Simulation summary

* SnPb3Se3Te [#99]: rev-vdW-DF2 volumetric mass density 7.586 g/cm^3, mean NN distance 3.003 Å, lattice constant a 4.399 Å, cell parameter along the c axis 12.50 Å, average distance from the Pb site to its 3 nearest neighbors 3.084 Å
* Rb2Ni3S4 [#69], uniaxial strain ε = -2.25% along [010]: DFT (PBEsol) (remark: doubtful) cell parameter along the c axis 13.68 Å; vs measured: Rb2Ni3S4 (Fmmm): a = 5.875, b = 9.926, c = 13.649 Å (powder XRD, on the paper's own axes)
* ordered PbZr0.5Ti0.5O3 [#123]: mBJ hole eff. mass (directional harmonic avg.) 0.569 m0
* Ta3VO10 [Pm], +1.5% biaxial strain in the (100) plane, other dimensions held: r2SCANh calculated energy gap 2.5 eV